PET-OMat-S (machine-learned potential) predicts that FeGa4 (space group No. 229) has a cell volume per atom of 17 Å3/atom. Measurements on Ir (Fm-3m) find a volume of 14.15 Å³/atom (diffraction). PET-OMat-S (machine-learned potential) predicts that Ir (space group No. 194) has a cell volume per atom of 15 Å3/atom. GGA-PBE gives ZrWO5 (space group No. 38) a cell volume per atom of 14 Å3/atom. GGA-PBEsol gives MnSnNP (space group P3m1) (-0.5% uniaxial strain along [1-100]) a cell volume per atom of 16 Å3/atom. DFT-LDA predicts that PbZn4SeTe4 (space group No. 160) has a cell volume per atom of 29 Å3/atom. GGA-PBEsol predicts that ordered In0.5Ga0.5As (space group No. 8) has a cell volume per atom of 25 Å3/atom. GGA-PBEsol predicts that Sn2GePb5 (space group Pmm2) has a cell volume per atom of 37 Å3/atom. DFT-LDA predicts that Pb2MgS3 (space group No. 164) has a cell volume per atom of 23 Å3/atom. PBE+D3(BJ) predicts that BiSb3Te6 (space group No. 160) ((010) biaxial strain, ε = +4.5%) has a cell volume per atom of 34 Å3/atom. PET-OMat-S (machine-learned potential) gives ordered In0.75Ga0.25 (space group No. 65) ((100) biaxial strain, ε = -4.5%) a cell volume per atom of 25 Å3/atom. PET-OMat-S (machine-learned potential) predicts that SnSi3Ge4 (space group Cm) has a cell volume per atom of 24 Å3/atom. Measurements on Hg2TeO3 (Pma2) at ambient pressure find a volume of 19.69 Å³/atom (diffraction). PBE+D3(BJ) predicts that Hg2TeO3 (space group No. 28) (external pressure of 1.5 GPa) has a cell volume per atom of 18 Å3/atom.